Relaxed structures from a DFT study of interstitial Ru in As2Te3 (C2/m)

They can include metastable forms and reference structures, such as a clean host or a free molecule. Learned potentials proposed many of the starting structures, and made any amorphous part.

A periodic cell (As20RuTe30, charge +2), relaxed in r2SCAN+rVV10:
51
Lattice="-0.8559 0 9.9521 7.3066 -10.0542 0.0239 7.3066 10.0542 0.0239" pbc="T T T"
Te 5.31 -5.962 0.348
Te 5.339 -2.006 0.257
Te 12.845 0.002 0.342
Te 5.542 6.023 0.329
Te 5.311 1.94 0.357
As 2.738 2.009 1.28
As 10.045 4.031 1.306
As 10.465 -4.189 1.437
As 10.466 0.164 1.439
As 2.867 -2.002 1.501
Ru 9.457 -2.012 2.2
Te 7.402 -8.035 2.732
Te 7.426 4.014 2.769
Te 7.504 -3.811 2.885
Te 7.511 -0.215 2.895
Te 7.601 8.037 2.904
Te 3.694 -4.083 3.333
Te 3.664 0.071 3.348
Te 10.936 1.931 3.424
Te 3.613 4.093 3.401
Te 11.773 -2.016 3.527
As 8.396 -6.015 4.189
As 8.419 1.987 4.209
As 1.226 0.107 4.278
As 8.577 5.929 4.325
As 8.64 -2.012 4.594
As 5.038 -2.013 5.644
As 12.456 -0.104 5.61
As 5.162 6.136 5.591
As 5.209 -6.056 5.756
As 5.229 2.035 5.763
Te 10.011 -4.004 6.591
Te 2.587 -2.007 6.6
Te 9.995 -0.033 6.589
Te 2.727 2.111 6.568
Te 10.014 3.924 6.593
Te 6.125 -3.96 7.169
Te 6.133 -0.067 7.173
Te 6.156 8.046 7.169
Te 6.208 -7.983 7.286
Te 6.221 3.962 7.297
As 10.603 -2.015 8.377
As 3.481 -3.985 8.502
As 3.491 -0.021 8.504
As 11.041 2.062 8.648
As 3.739 3.972 8.617
Te 8.05 -2.016 9.481
Te 0.967 0.01 9.621
Te 8.356 -5.836 9.71
Te 8.35 1.818 9.718
Te 8.267 6.026 9.653

A periodic cell (As20RuTe30, charge +3, atomic moments summing to 0.7 μB), relaxed in r2SCAN+rVV10:
51
Lattice="-0.8559 0 9.9521 7.3066 -10.0542 0.0239 7.3066 10.0542 0.0239" pbc="T T T"
Te 5.316 -5.954 0.316
Te 5.305 -2.01 0.264
Te 12.875 0.019 0.339
Te 5.321 1.931 0.332
Te 5.572 6.009 0.329
As 2.781 1.976 1.311
As 10.087 4.066 1.337
As 2.796 -2.003 1.446
As 10.501 0.168 1.449
As 10.502 -4.191 1.452
Ru 9.419 -2.012 2.125
Te 7.396 -8.012 2.702
Te 7.431 3.994 2.753
Te 7.501 -3.81 2.875
Te 7.514 -0.211 2.889
Te 7.529 8.037 2.88
Te 3.629 -4.082 3.317
Te 3.592 0.08 3.326
Te 10.961 1.933 3.439
Te 3.616 4.093 3.421
Te 11.641 -2.016 3.552
As 8.39 -6.025 4.192
As 8.437 2.002 4.218
As 1.148 0.091 4.254
As 8.512 5.954 4.309
As 8.626 -2.009 4.547
As 5.195 -6.068 5.727
As 5.098 -2.013 5.68
As 12.509 -0.082 5.725
As 5.235 2.043 5.75
As 5.228 6.109 5.717
Te 10.065 -4.019 6.632
Te 2.628 -2.006 6.56
Te 10.039 -0.029 6.63
Te 2.734 2.109 6.56
Te 10.007 3.918 6.578
Te 6.194 -8.004 7.243
Te 6.157 -3.989 7.182
Te 6.179 -0.05 7.198
Te 6.22 3.985 7.271
Te 6.172 8.048 7.279
As 10.684 -2.016 8.425
As 3.493 -3.99 8.506
As 3.506 -0.019 8.512
As 10.964 2.045 8.604
As 3.664 3.986 8.579
Te 8.027 -2.024 9.461
Te 0.972 0.026 9.611
Te 8.272 6.017 9.647
Te 8.374 -5.823 9.686
Te 8.37 1.813 9.701

A periodic cell (As40RuTe60, charge +4), relaxed in r2SCAN+rVV10:
101
Lattice="-14.6132 0 -0.0479 -6.4507 10.0542 -9.9761 -6.4507 -10.0542 -9.9761" pbc="T T T"
Te -14.781 -0.089 -19.509
As -17.331 0.078 -18.561
Te -20.06 0.089 -17.242
Te -12.688 -2.032 -17.008
Te -12.628 2.019 -16.992
Te -16.482 1.945 -16.575
Te -23.729 -0.063 -16.531
Te -16.848 -2.547 -16.364
As -19.364 -1.988 -15.741
As -18.961 2.045 -15.625
As -11.577 -3.983 -15.489
As -11.589 -0.008 -15.5
As -11.532 4.063 -15.464
As -22.61 -1.973 -14.608
As -15.275 -0.172 -14.453
As -22.454 2.027 -14.479
As -15.206 3.994 -14.454
As -14.686 -4.325 -14.389
Te -10.357 -2.147 -13.367
Te -10.273 2.006 -13.379
Te -17.638 4.001 -13.416
Te -10.234 6.072 -13.358
Te -17.662 -0.09 -13.313
Te -10.094 -6.153 -13.239
Te -18.009 -3.98 -12.997
Te -21.445 -0.043 -12.992
Te -14.148 1.874 -13.019
Te -21.222 -4.043 -12.931
Te -14.17 -2.158 -12.878
Te -21.388 4.019 -12.899
Te -14.143 6.039 -12.917
Te -13.824 -6.051 -12.564
As -9.289 -0.063 -11.481
As -16.72 1.912 -11.53
As -9.388 3.968 -11.488
As -16.729 6.025 -11.527
As -9.32 8.184 -11.384
As -9.147 -7.963 -11.296
As -16.671 -5.902 -11.288
As -9.266 -4.064 -11.299
As -16.679 -1.98 -11.287
Te -12.026 3.959 -10.612
Te -11.918 -0.036 -10.378
Te -19.233 1.996 -10.364
Te -11.918 8.091 -10.418
Te -11.742 -8.065 -10.264
Te -19.156 -6.082 -10.255
Te -11.8 -4.032 -10.27
Te -19.273 6.037 -10.323
Te -19.237 -1.969 -10.223
Te -8.387 1.916 -9.864
Te -15.718 4.077 -9.814
Te -15.778 8.117 -9.796
Te -15.695 -8.008 -9.65
Te -8.337 -1.965 -9.656
Te -15.705 0.042 -9.692
Te -8.28 -5.991 -9.552
Te -15.666 -3.94 -9.54
Te -8.59 5.819 -9.357
As -11.026 2.022 -8.852
As -11.303 6.067 -8.815
As -18.216 4.026 -8.717
As -18.263 0.057 -8.561
As -18.332 7.998 -8.577
As -18.249 -7.977 -8.532
As -10.878 -5.948 -8.474
As -18.225 -3.912 -8.482
As -10.876 -1.869 -8.538
Te -13.923 6.174 -7.408
Te -13.447 2.194 -7.242
Te -9.446 3.9 -7.154
Te -13.459 -5.955 -7.14
Te -6.197 0.022 -7.101
Te -6.186 4.026 -7.135
Te -6.198 -3.985 -7.016
Te -13.452 -1.826 -7.018
Te -9.947 0.19 -6.752
Te -17.32 -1.98 -6.66
Te -17.284 -6.012 -6.631
Te -9.963 -3.948 -6.61
Te -17.305 2.018 -6.636
Te -17.319 5.981 -6.631
As -12.887 4.367 -5.714
As -12.335 0.255 -5.615
As -5.154 2.042 -5.617
As -12.376 -3.857 -5.526
As -5.132 -1.983 -5.537
Ru -10.52 5.046 -5.205
As -15.943 -3.999 -4.417
As -8.701 -1.948 -4.424
As -15.804 0 -4.363
As -15.783 3.957 -4.378
As -8.224 2.079 -4.258
Te -10.779 2.626 -3.854
Te -11.166 -1.891 -3.482
Te -3.646 -0.017 -3.251
Te -14.834 -2.03 -2.855
Te -14.718 1.964 -2.854
Te -7.573 -0.025 -2.787
As -10.24 0.064 -1.327
Te -12.779 -0.002 -0.255

A periodic cell (As20RuTe30), relaxed in r2SCAN+rVV10:
51
Lattice="-0.8559 0 9.9521 7.3066 -10.0542 0.0239 7.3066 10.0542 0.0239" pbc="T T T"
Te 5.378 -6.066 0.328
Te 5.377 2.047 0.33
Te 5.45 -2.006 0.412
Te 12.672 0.007 0.413
Te 5.371 6.039 0.386
As 10.099 -4.042 1.236
As 10.095 0.014 1.246
As 2.796 2.007 1.231
As 10.105 4.031 1.255
As 3.094 -2.011 1.604
Te 7.423 -4.016 2.749
Te 7.421 -0.009 2.758
Te 7.507 -8.059 2.856
Te 7.511 4.051 2.862
Te 10.837 -2.018 3.111
Te 3.704 4.074 3.342
Te 10.999 1.96 3.369
Te 7.244 8.055 3.359
Te 3.729 -4.051 3.457
Te 3.729 0.038 3.46
As 8.506 -5.962 4.229
As 8.435 -2.015 4.223
As 8.5 1.941 4.235
As 1.29 0.127 4.405
As 8.598 5.921 4.428
Ru 12.588 -2.013 5.049
As 4.969 5.666 5.329
As 12.251 0.361 5.359
As 5.483 -6.042 5.845
As 5.182 -2.006 5.763
As 5.497 2.02 5.853
Te 2.976 2.047 6.545
Te 10.048 -3.975 6.623
Te 10.022 -0.034 6.635
Te 10.271 3.996 6.566
Te 2.731 -2.006 6.684
Te 6.338 -8.187 7.249
Te 6.355 4.159 7.262
Te 6.499 8.053 7.328
Te 6.256 -3.963 7.351
Te 6.261 -0.064 7.359
As 3.585 -4.057 8.548
As 11.239 -2.004 8.484
As 10.963 1.982 8.539
As 3.672 4.05 8.514
As 3.587 0.037 8.551
Te 8.347 -6.151 9.436
Te 8.338 2.127 9.446
Te 8.402 -2.015 9.497
Te 1.042 -0.017 9.641
Te 8.347 6.052 9.669

A periodic cell (As20RuTe30), relaxed in r2SCAN+rVV10 with forces of up to 0.13 eV/Å left:
51
Lattice="-0.8559 0 9.9521 7.3066 -10.0542 0.0239 7.3066 10.0542 0.0239" pbc="T T T"
Te 5.432 -6.02 0.426
Te 5.368 -1.978 0.355
Te 12.679 -0.036 0.372
Te 5.377 2.007 0.402
Te 5.377 6.033 0.421
As 2.774 -2.002 1.208
As 2.767 1.952 1.19
As 10.098 -4.05 1.295
As 10.097 -0.021 1.264
As 10.39 4.059 1.655
Te 7.399 -8.048 2.743
Te 7.414 -4.029 2.787
Te 7.552 0.034 2.939
Te 7.486 8.023 2.877
Te 3.521 3.949 3.114
Te 3.685 0.012 3.33
Te 11.025 -2.079 3.432
Te 7.252 4.038 3.4
Te 3.699 -3.968 3.455
Te 11.079 2 3.514
As 8.421 -6.06 4.221
As 1.192 0.068 4.2
As 8.528 -2.107 4.282
As 8.647 1.922 4.488
As 8.57 6.171 4.463
Ru 5.271 3.91 5.051
As 5.074 1.523 5.286
As 4.844 6.297 5.375
As 5.146 -6.084 5.736
As 12.711 -0.032 5.832
As 5.553 -2.031 5.895
Te 3.022 -1.986 6.536
Te 2.884 2.123 6.532
Te 10.216 -0.028 6.608
Te 9.925 -4.04 6.719
Te 10.027 4.018 6.735
Te 6.259 7.855 7.201
Te 6.222 -8.023 7.316
Te 6.415 0.067 7.347
Te 6.232 -4.137 7.387
Te 6.476 4.019 7.353
As 3.719 0.018 8.534
As 3.97 4.036 8.495
As 3.586 -4.001 8.556
As 10.931 -2.057 8.569
As 10.87 1.952 8.597
Te 1.042 -0.111 9.368
Te 8.378 -6.044 9.521
Te 8.306 -1.939 9.525
Te 8.334 2.009 9.697
Te 8.336 6.004 9.689

A periodic cell (As20RuTe30), relaxed in r2SCAN+rVV10:
51
Lattice="-0.8559 0 9.9521 7.3066 -10.0542 0.0239 7.3066 10.0542 0.0239" pbc="T T T"
Te 5.274 -6.094 0.305
Te 5.481 1.952 0.397
Te 5.44 -2.001 0.501
Te 12.458 -0.044 0.532
Te 5.369 5.982 0.536
As 2.914 1.974 1.301
As 10.046 4.134 1.32
As 2.9 -1.808 1.446
As 10.116 -4.187 1.475
As 9.996 -0.21 1.736
Te 7.39 -8.104 2.613
Te 7.288 -4.2 2.609
Te 7.403 8.135 2.714
Te 7.506 4.155 2.909
Te 3.67 -3.988 3.375
Te 7.196 -0.121 3.412
Te 11.2 1.967 3.414
Te 10.741 -2.189 3.538
Te 3.588 0.022 3.461
Te 3.522 3.956 3.491
As 8.296 -6.149 4.152
As 1.041 0.048 4.195
As 8.191 -2.387 4.312
As 8.506 6.245 4.257
As 8.959 2.581 4.564
As 5.807 2.553 5.498
As 5.051 -2.291 5.61
As 5.09 -6.168 5.67
As 12.325 0.026 5.695
Ru 7.602 1.023 5.704
As 5.54 6.113 5.981
Te 3.338 1.966 6.468
Te 10.297 -4.099 6.64
Te 9.889 4.089 6.619
Te 2.67 -1.996 6.683
Te 9.843 -0.136 6.701
Te 6.109 -4.191 7.125
Te 6.088 -8.121 7.158
Te 6.34 -0.602 7.305
Te 6.201 8.232 7.385
Te 6.533 4.174 7.535
As 3.798 0.069 8.353
As 3.749 3.935 8.544
As 3.611 -3.887 8.715
As 10.813 -2.163 8.726
As 10.648 1.86 8.727
Te 8.472 -6.13 9.5
Te 1.119 0.031 9.553
Te 8.337 6.151 9.681
Te 8.283 -2.151 9.775
Te 8.193 1.947 9.813

A periodic cell (As40RuTe60), relaxed in r2SCAN+rVV10:
101
Lattice="-14.6132 0 -0.0479 -6.4507 10.0542 -9.9761 -6.4507 -10.0542 -9.9761" pbc="T T T"
Te -14.927 0.015 -19.556
As -17.435 0.042 -18.41
Te -12.627 2.03 -17.105
Te -12.63 -1.963 -17.04
Te -16.482 -2.074 -16.595
Te -20.117 -0.096 -16.608
Te -23.75 0.009 -16.596
Te -16.318 2.082 -16.609
As -18.942 -2.246 -15.601
As -11.595 4.064 -15.622
As -11.562 -4.037 -15.537
As -11.584 0.029 -15.534
As -18.563 2.653 -15.381
As -21.802 2.438 -14.648
As -22.457 -2.21 -14.48
As -15.143 0.029 -14.467
As -15.099 -4.052 -14.378
As -15.034 4.09 -14.41
Ru -19.917 1.073 -14.274
Te -9.689 1.99 -13.492
Te -10.317 -6.067 -13.356
Te -10.261 -2.035 -13.355
Te -17.521 4.192 -13.418
Te -17.499 -4.09 -13.282
Te -17.584 -0.025 -13.324
Te -10.146 6.043 -13.337
Te -21.378 -4.175 -12.987
Te -14.022 2.017 -12.963
Te -14.043 -1.987 -12.931
Te -13.975 6.056 -12.859
Te -13.983 -6.034 -12.824
Te -21.114 4.261 -12.814
Te -21.211 -0.558 -12.725
As -9.16 0.04 -11.584
As -9.199 3.996 -11.471
As -16.582 -6.047 -11.375
As -9.31 -4.025 -11.41
As -16.617 -2.105 -11.394
As -16.654 1.948 -11.445
As -9.409 -8.061 -11.332
As -9.384 8.029 -11.346
As -16.567 6.195 -11.233
Te -11.814 0.045 -10.408
Te -19.186 1.993 -10.407
Te -11.748 3.987 -10.43
Te -19.144 -6.035 -10.333
Te -11.847 -3.977 -10.336
Te -19.157 -2.071 -10.328
Te -19.134 6.09 -10.3
Te -11.89 8.034 -10.257
Te -11.907 -8.01 -10.22
Te -8.371 -6.03 -9.697
Te -8.33 -2.06 -9.664
Te -15.679 0.033 -9.731
Te -8.269 1.977 -9.725
Te -15.671 4.021 -9.686
Te -15.627 -8.038 -9.593
Te -15.625 -4.012 -9.628
Te -8.32 6.07 -9.636
Te -15.641 8.117 -9.564
As -10.843 -1.887 -8.671
As -10.816 1.982 -8.704
As -18.189 -7.976 -8.561
As -10.884 -5.891 -8.587
As -18.187 -4.033 -8.574
As -18.218 -0.044 -8.63
As -18.228 4.025 -8.636
As -10.836 5.97 -8.613
As -18.216 8.151 -8.491
Te -6.198 -4.004 -7.155
Te -13.503 -1.859 -7.171
Te -13.485 2.02 -7.228
Te -13.523 5.921 -7.226
Te -13.462 -5.781 -7.076
Te -6.201 -0.032 -7.143
Te -6.214 4.023 -7.112
Te -17.324 -5.987 -6.687
Te -9.947 -3.902 -6.668
Te -17.293 -1.999 -6.7
Te -9.941 0.03 -6.688
Te -17.319 1.982 -6.712
Te -17.318 5.988 -6.669
Te -9.953 3.998 -6.644
As -12.396 0.094 -5.684
As -12.432 3.973 -5.711
As -12.375 -3.742 -5.624
As -5.119 -1.988 -5.621
As -5.123 2.011 -5.62
As -16.037 3.893 -4.45
As -15.997 0.02 -4.388
As -15.834 -3.873 -4.346
As -8.618 -1.971 -4.35
As -8.584 2.008 -4.34
Te -3.837 -0.014 -3.356
Te -11.058 -1.938 -3.338
Te -11.026 2.027 -3.32
Te -14.92 1.986 -2.885
Te -14.875 -1.896 -2.825
Te -7.534 0.006 -2.818
As -10.177 0.083 -1.382
Te -12.714 0.043 -0.314

A periodic cell (As20RuTe30, charge -2), relaxed in r2SCAN+rVV10:
51
Lattice="-0.8559 0 9.9521 7.3066 -10.0542 0.0239 7.3066 10.0542 0.0239" pbc="T T T"
Te 5.423 -6.069 0.248
Te 5.417 -2.043 0.315
Te 5.531 2.055 0.324
Te 12.341 0.082 0.545
Te 5.239 6.024 0.48
As 2.796 -1.956 1.187
As 9.832 -4.113 1.435
As 9.7 0.014 1.443
As 3.02 2.016 1.507
As 10.388 4.025 1.66
Te 7.466 8.064 2.572
Te 7.681 -8.098 2.673
Te 7.347 -4.298 2.818
Te 7.166 0.023 2.773
Te 7.572 4.097 2.894
Te 3.728 -3.955 3.342
Te 11.582 2.06 3.271
Te 10.776 -1.955 3.411
Te 3.705 -0.063 3.358
Te 3.68 4.066 3.36
Ru 9.56 0.56 3.913
As 1.2 -0.086 4.116
As 8.506 6.174 4.186
As 8.504 -6.104 4.291
As 8.339 -1.668 4.383
As 8.343 2.343 4.829
As 4.971 -6.283 5.369
As 5.509 -2.05 5.835
As 5.623 2.083 5.775
As 12.627 -0.217 5.868
As 5.435 6.144 5.924
Te 9.851 3.959 6.421
Te 10.201 -4.049 6.531
Te 2.972 -1.974 6.516
Te 10.051 -0.083 6.488
Te 3.014 2.043 6.552
Te 6.166 -8.047 7.017
Te 6.4 -4.086 7.219
Te 6.47 0.058 7.326
Te 6.362 4.122 7.411
Te 6.412 8.071 7.535
As 3.696 0.136 8.497
As 3.52 4.029 8.498
As 3.684 -3.919 8.566
As 10.709 1.993 8.622
As 10.749 -2.12 8.843
Te 8.154 -2.269 9.453
Te 1.128 0.11 9.492
Te 8.319 -6.14 9.605
Te 8.421 6.04 9.588
Te 8.233 2.093 9.676

A periodic cell (As40RuTe60, charge -2), relaxed in r2SCAN+rVV10:
101
Lattice="-14.6132 0 -0.0479 -6.4507 10.0542 -9.9761 -6.4507 -10.0542 -9.9761" pbc="T T T"
Te -14.967 -0.029 -19.504
As -17.774 0.041 -18.502
Te -20.275 -0.127 -17.282
Te -12.617 -2.007 -17.058
Te -12.468 2.027 -17.086
Te -15.978 2.03 -16.673
Te -16.622 -2.019 -16.556
Te -23.682 -0.027 -16.61
Ru -17.984 0.513 -16.013
As -11.533 -4.044 -15.547
As -19.041 -1.741 -15.511
As -11.511 0 -15.545
As -11.413 4.056 -15.497
As -19.273 2.246 -15.177
As -15.313 3.807 -14.681
As -22.39 -2.05 -14.391
As -15.073 -4.037 -14.321
As -14.982 -0.139 -14.299
As -22.275 2.015 -14.322
Te -17.677 3.922 -13.534
Te -17.492 -0.058 -13.412
Te -10.216 6.026 -13.371
Te -10.253 -6.042 -13.329
Te -17.509 -4.078 -13.288
Te -10.209 -2.018 -13.322
Te -10.184 2.004 -13.333
Te -14.045 2.005 -12.981
Te -13.977 -6.043 -12.885
Te -21.315 -4.063 -12.87
Te -21.283 -0.044 -12.851
Te -14.003 6.029 -12.858
Te -13.939 -2.1 -12.755
Te -21.338 4.06 -12.778
As -16.616 2.002 -11.458
As -16.602 -6.073 -11.418
As -9.315 -4.071 -11.357
As -16.608 -2.133 -11.373
As -9.305 0.002 -11.414
As -9.351 4.049 -11.359
As -16.556 6.066 -11.446
As -9.401 8.048 -11.251
As -9.36 -8.108 -11.243
Te -11.979 7.853 -10.488
Te -19.168 1.991 -10.363
Te -19.115 -6.059 -10.294
Te -11.823 -4.054 -10.258
Te -19.137 -2.047 -10.314
Te -11.844 0.012 -10.338
Te -11.908 3.98 -10.301
Te -19.17 6.056 -10.33
Te -11.91 -7.934 -10.219
Te -15.562 -8.088 -9.691
Te -15.613 -4.016 -9.656
Te -8.343 -2.024 -9.67
Te -15.658 0.035 -9.719
Te -15.662 3.973 -9.74
Te -15.658 7.942 -9.719
Te -8.297 -6.029 -9.641
Te -8.346 2.035 -9.647
Te -8.445 6.044 -9.596
As -10.894 -1.989 -8.647
As -18.185 0.023 -8.605
As -18.2 4.032 -8.648
As -11.13 6.036 -8.595
As -18.212 8.027 -8.59
As -18.132 -8.053 -8.55
As -18.164 -4.028 -8.549
As -10.862 2.029 -8.546
As -10.78 -6.045 -8.387
Te -13.482 -1.98 -7.17
Te -13.506 1.916 -7.162
Te -13.635 5.812 -7.222
Te -13.436 -5.939 -7.101
Te -6.162 0.002 -7.091
Te -6.182 4.028 -7.09
Te -6.114 -4.032 -7.046
Te -17.165 -6.032 -6.675
Te -17.248 -1.989 -6.659
Te -17.266 2.011 -6.676
Te -17.267 6 -6.67
Te -9.93 -3.968 -6.616
Te -9.951 0 -6.644
Te -10.058 4.038 -6.629
As -12.405 -0.02 -5.65
As -12.557 3.975 -5.701
As -12.403 -3.927 -5.619
As -5.06 -1.971 -5.555
As -5.075 2.026 -5.581
As -15.918 -4.001 -4.388
As -8.621 1.99 -4.396
As -15.961 3.965 -4.368
As -8.543 -2.063 -4.326
As -15.969 -0.013 -4.346
Te -11.027 -2.013 -3.378
Te -3.82 0.012 -3.322
Te -11.046 2.007 -3.322
Te -14.856 -2.002 -2.868
Te -7.518 0.046 -2.854
Te -14.878 1.98 -2.847
As -10.152 0.032 -1.432
Te -12.695 0.015 -0.333

A periodic cell (As40RuTe60, charge -2), relaxed in r2SCAN+rVV10:
101
Lattice="-14.6132 0 -0.0479 -6.4507 10.0542 -9.9761 -6.4507 -10.0542 -9.9761" pbc="T T T"
Te -14.759 0.115 -19.521
As -17.303 -0.03 -18.606
Te -12.693 1.919 -17.159
Te -19.983 -0.016 -17.137
Te -12.673 -2.041 -17.049
Te -16.446 -2.03 -16.676
Te -23.775 -0.016 -16.656
Te -16.473 1.992 -16.601
As -18.894 -2.018 -15.656
As -11.621 0.051 -15.613
As -18.917 2.011 -15.594
As -11.575 -4.017 -15.539
As -11.504 4.102 -15.379
As -15.254 3.968 -14.469
As -22.412 -2.023 -14.391
As -15.133 -0.051 -14.392
As -22.393 1.971 -14.413
As -15.115 -4.034 -14.336
Te -17.563 -4.026 -13.356
Te -17.57 -0.036 -13.365
Te -10.232 2.002 -13.356
Te -17.666 3.986 -13.393
Te -10.975 6.034 -13.445
Te -10.241 -6.042 -13.335
Te -10.231 -2 -13.338
Te -21.241 4.013 -13.016
Te -21.337 -4.038 -12.893
Te -21.305 -0.025 -12.895
Te -14.072 2.003 -12.939
Te -14.293 6.031 -12.874
Te -14.036 -6.033 -12.848
Te -14.036 -2.021 -12.85
Ru -8.585 6.032 -12.504
As -9.367 3.963 -11.488
As -16.735 6.04 -11.491
As -9.376 8.096 -11.481
As -16.664 -6.061 -11.374
As -9.335 -4.031 -11.428
As -16.658 -2.025 -11.376
As -16.638 1.973 -11.428
As -9.261 -8.054 -11.303
As -9.234 -0.012 -11.303
Te -19.19 1.975 -10.354
Te -11.874 4.025 -10.399
Te -11.891 8.047 -10.384
Te -11.851 -8.034 -10.318
Te -19.195 -6.019 -10.293
Te -11.869 -4.008 -10.314
Te -19.189 -2.034 -10.302
Te -11.822 0.004 -10.325
Te -19.316 6.032 -10.28
Te -15.694 -8.069 -9.688
Te -8.355 -6 -9.65
Te -8.332 -2.059 -9.656
Te -15.691 0.019 -9.695
Te -15.722 4.048 -9.742
Te -8.315 6.044 -9.689
Te -15.712 8.009 -9.742
Te -15.698 -4.026 -9.633
Te -8.271 1.904 -9.565
As -10.886 6.049 -8.704
As -18.322 -8.087 -8.58
As -10.921 -6.036 -8.596
As -10.895 -1.983 -8.597
As -18.312 0.049 -8.594
As -10.823 2.062 -8.641
As -18.263 4.071 -8.622
As -18.254 8.014 -8.606
As -18.239 -4.019 -8.527
Te -13.509 -6.044 -7.178
Te -13.5 -1.97 -7.202
Te -6.25 0.083 -7.201
Te -13.529 2.05 -7.199
Te -13.543 6.035 -7.176
Te -6.229 4.062 -7.073
Te -6.196 -4.007 -6.97
Te -17.331 2.004 -6.671
Te -9.983 4.05 -6.693
Te -17.315 6.021 -6.702
Te -17.279 -6.007 -6.568
Te -10.007 -4.024 -6.62
Te -17.258 -2.054 -6.569
Te -10 0.023 -6.612
As -12.461 -4.001 -5.654
As -12.475 0.051 -5.676
As -5.195 1.969 -5.653
As -12.437 4.052 -5.694
As -5.04 -2.07 -5.408
As -15.818 -4.041 -4.796
As -8.817 -1.986 -4.501
As -15.977 0.018 -4.44
As -8.685 2.035 -4.409
As -15.973 4 -4.418
Te -11.214 -1.982 -3.396
Te -3.803 0.011 -3.369
Te -11.12 2.038 -3.377
Te -14.804 -2.032 -3.03
Te -7.623 -0.013 -2.962
Te -14.876 2.007 -2.913
As -10.193 0.019 -1.45
Te -12.741 0.02 -0.373

A periodic cell (As20RuTe30, charge -2), relaxed in r2SCAN+rVV10:
51
Lattice="-0.8559 0 9.9521 7.3066 -10.0542 0.0239 7.3066 10.0542 0.0239" pbc="T T T"
Te 5.461 -6.09 0.398
Te 5.496 -2.013 0.449
Te 12.539 0.002 0.39
Te 5.455 2.071 0.395
Te 5.239 6.034 0.36
As 2.716 -2.011 1.35
As 9.431 -4.015 1.482
Ru 7.994 -2.006 1.473
As 9.429 0.002 1.492
As 2.94 1.977 1.451
As 10.248 4.058 1.475
Te 7.512 8.044 2.595
Te 7.632 -8.021 2.973
Te 7.632 4 2.974
Te 7.291 -4.22 3.053
Te 7.282 0.203 3.054
Te 3.661 -3.946 3.313
Te 3.654 -0.075 3.317
Te 11.242 2.075 3.428
Te 3.939 3.957 3.401
Te 11.457 -2.01 3.545
As 8.704 -2.011 3.934
As 1.204 -0.066 4.246
As 8.516 6.101 4.267
As 8.995 -6.301 4.715
As 8.991 2.28 4.714
As 12.4 -0.121 5.536
As 5.088 6.155 5.511
As 5.109 -6.156 5.557
As 5.111 2.128 5.553
As 5.449 -2.016 5.831
Te 2.616 1.917 6.493
Te 9.915 4.109 6.515
Te 9.972 -4.022 6.572
Te 2.966 -2.012 6.625
Te 9.982 -0.005 6.571
Te 6.172 -7.997 7.11
Te 6.169 3.973 7.106
Te 6.185 8.043 7.078
Te 6.335 -4.149 7.208
Te 6.336 0.118 7.204
As 10.819 1.829 8.583
As 3.514 4.203 8.557
As 3.782 -3.994 8.684
As 10.911 -2.007 8.737
As 3.782 -0.027 8.689
Te 8.115 -2.01 9.009
Te 1.136 0.052 9.549
Te 8.226 -6.002 9.621
Te 8.225 1.979 9.62
Te 8.442 5.977 9.576

A periodic cell (As20RuTe30, charge -1, atomic moments summing to 0.6 μB), relaxed in r2SCAN+rVV10:
51
Lattice="-0.8559 0 9.9521 7.3066 -10.0542 0.0239 7.3066 10.0542 0.0239" pbc="T T T"
Te 5.468 -6.017 0.293
Te 5.432 -2.045 0.325
Te 5.519 2.008 0.339
Te 5.395 6.053 0.282
Te 12.453 0.012 0.478
As 9.847 0.016 1.124
As 2.871 -2.037 1.223
As 2.97 1.931 1.397
As 10.189 -4.153 1.463
As 10.375 3.987 1.652
Te 7.443 7.995 2.533
Te 7.573 -7.96 2.584
Te 7.527 4.049 2.628
Te 7.591 -3.991 2.796
Te 6.897 0.035 2.911
Te 11.423 2.015 3.325
Te 3.767 4.017 3.309
Te 3.664 -3.991 3.381
Te 11.197 -2.071 3.48
Te 3.534 -0.018 3.474
Ru 9.513 0.154 3.516
As 1.009 -0.015 4.045
As 8.428 6.066 4.123
As 8.59 -6.031 4.209
As 7.984 1.946 4.254
As 8.751 -2.072 4.418
As 5.077 -6.195 5.493
As 12.584 -0.044 5.693
As 5.622 -2.06 5.814
As 5.407 2.024 5.831
As 5.141 6.12 5.752
Te 10.009 0.091 6.291
Te 3.07 -2.004 6.471
Te 2.882 2.014 6.593
Te 10.003 4.01 6.624
Te 9.972 -4.091 6.674
Te 6.224 -8.023 7.069
Te 6.397 -4.197 7.205
Te 6.212 8.077 7.226
Te 6.485 0.023 7.327
Te 6.301 4.105 7.253
As 3.61 -4.04 8.407
As 3.571 3.945 8.507
As 3.776 -0.03 8.557
As 10.877 2.128 8.614
As 10.804 -2.082 8.659
Te 1.175 0.017 9.513
Te 8.43 6.048 9.549
Te 8.393 -6.104 9.642
Te 8.199 -2.158 9.574
Te 8.298 2.172 9.6
